Computed values

Compound & Space group & System & Method & Average volume per atom [Å³ per atom] & measured \\
\hline
Ba$_2$TiSnO$_6$ & Fm$\bar{3}$m & - & PBE & 13.8 & - \\
SnGeS2 & Cm & - & PBE & 23.3 & - \\
Li2CO3 & C2/m & - & SevenNet-l3i5+D3(BJ) (machine-learned potential) & 8.5 & Li2CO3 (C2/c): volume 9.74 Å³/atom (diffraction) \\
Sr$_2$TiPbO$_6$ & P4/mmm & - & PBE & 14.2 & - \\
SnSiO$_4$ & Cmmm & +1% (001) biaxial strain & PET-OMAD-S (machine-learned potential) & 10.1 & - \\
AlN & - & - & rSCAN & 10.4 & volume 10.43 Å³/atom (diffraction) \\
RuNi2Si6 & P-3m1 & - & PBE & 14.0 & - \\
FeCoPdNi & Pmmm & - & PBE & 12.3 & - \\
CaZn$_2$Sb$_2$ & P$\bar{3}$m1 & pressurized to 0.5 GPa & PBEsol & 24.6 & CaZn2Sb2 (P-3m1) at ambient pressure: volume 25.50 Å³/atom (diffraction) \\
Cd$_2$SeTe & P3m1 & +3% (0001) biaxial strain & bond-order (force field) & 31.8 & - \\
NiAuMg2 & P4/mmm & -0.5% biaxial strain in the (110) plane & revPBE & 16.6 & - \\
AlInPAs & R3m & +0.8% (11$\bar{2}$0) biaxial strain & LDA & 23.8 & - \\